First-principles data

We ran DFT-r2SCAN on tetragonal Pd2NiRu5 (No. 139) (remark: without LO-TO splitting) and found that its top zone-centre optical mode is 230 cm-1.
When AlB2-type ZrB2 (P6/mmm) is calculated with PET-MAD-S 1.6 (machine-learned potential) (remark: without LO-TO splitting), the top zone-centre optical mode is 680 cm-1.
When monoclinic CuAl2Se3I (No. 8) is calculated with SevenNet-0 (machine-learned potential) (remark: without LO-TO splitting), the top zone-centre optical mode is 361 cm-1.
When rhombohedral ZrSi5C6 (No. 146) is calculated with GFN1-xTB (tight binding) (remark: without LO-TO splitting), the top zone-centre optical mode is 775 cm-1.
We ran DFT-r2SCAN on hexagonal BaCdPb (No. 194) (remark: without LO-TO splitting) and found that its top zone-centre optical mode is 129 cm-1.
We ran DFT-PBEsol on Y2Rh3Zn (R-3m) (remark: without LO-TO splitting) and found that its top zone-centre optical mode is 296 cm-1.
When Ti5Pd3 (P4/mmm) is calculated with PET-OMat-S (machine-learned potential) (remark: without LO-TO splitting), the top zone-centre optical mode is 288 cm-1.
When L12 HfPt3 is calculated with DFT (LDA) (remark: without LO-TO splitting), the top zone-centre optical mode is 173 cm-1.
When rhombohedral barium metatitanate (uniaxial strain ε = +0.5% along [11-20]) is calculated with DFT-r2SCAN (remark: without LO-TO splitting), the top zone-centre optical mode is 525 cm-1. Experimentally, unstrained BaTiO3 (R3m) has a highest zone-centre phonon of 522 cm⁻¹ (single crystal, Raman scattering).
When tetragonal FeAgNi (No. 107) (with the lattice vectors of FeRhNi) is calculated with SevenNet-l3i5 (machine-learned potential) (remark: doubtful: it relaxed to a cell whose proportions differ from the given one's by over 8%; without LO-TO splitting), the top zone-centre optical mode is 302 cm-1.
We ran PET-MAD-S 1.6 (machine-learned potential) on Ga2InAsSb2 (Imm2) (+4.5% uniaxial strain along [001]) (remark: without LO-TO splitting) and found that its top zone-centre optical mode is 228 cm-1.
When monoclinic Na2AcLuS4 (No. 10) (with the lattice vectors of Na2AcLuSe4) is calculated with MACE-MPA-0+D3(BJ) (machine-learned potential) (remark: without LO-TO splitting), the top zone-centre optical mode is 255 cm-1.
We ran DFT-PBEsol on NbVO5 (Ama2) (+1.2% biaxial strain in the (001) plane) (remark: without LO-TO splitting) and found that its top zone-centre optical mode is 1034 cm-1.
We ran PET-MAD-S 1.6 (machine-learned potential) on rhombohedral In6AlAs6Sb (No. 160) (remark: without LO-TO splitting) and found that its top zone-centre optical mode is 366 cm-1.
When Al2NP (Pmn21) (-2% biaxial strain in the (001) plane) is calculated with DFT-r2SCAN (remark: without LO-TO splitting), the top zone-centre optical mode is 674 cm-1.
When rhombohedral SnSe2 (stannic selenide) (No. 166) is calculated with optB88-vdW (remark: without LO-TO splitting), the top zone-centre optical mode is 236 cm-1.
When LaTiTaO6 (P-31c) (-0.5% biaxial strain in the (0001) plane) is calculated with DFT-r2SCAN (remark: without LO-TO splitting), the top zone-centre optical mode is 760 cm-1.
When TaSi4C5 (P3m1) is calculated with GFN1-xTB (tight binding) (remark: without LO-TO splitting), the top zone-centre optical mode is 793 cm-1.
We ran DFT (LDA) on trigonal CdHg2ZnTe4 (No. 156) (remark: without LO-TO splitting) and found that its top zone-centre optical mode is 184 cm-1.
We ran HISS on rhombohedral AgTlSe2 (No. 166) (+2.4% biaxial strain parallel to (11-20)) (remark: doubtful: the cells may differ in a second way, such as a distortion that only some of them made, so their differences needn't come from the stated change; without LO-TO splitting) and found that its top zone-centre optical mode is 203 cm-1.
When hexagonal zirconium(II) oxide (uniaxial strain ε = +1.6% along [1-100]) is calculated with optPBE-vdW (remark: without LO-TO splitting), the top zone-centre optical mode is 500 cm-1.
We ran rVV10 on orthorhombic HgI2 (mercury diiodide) (No. 36) (remark: without LO-TO splitting) and found that its top zone-centre optical mode is 176 cm-1. In experiments on HgI2 (red, P42/nmc), the highest zone-centre phonon is 144 cm⁻¹ (single crystal, B1g mode; some weaker modes not observed, Raman).
We ran DFT-PBEsol on tetragonal YNi2Al (No. 123) (remark: without LO-TO splitting) and found that its top zone-centre optical mode is 292 cm-1.
When tetragonal AuCuAl2Se4 (No. 82) is calculated with DFT-PBEsol (remark: without LO-TO splitting), the top zone-centre optical mode is 361 cm-1.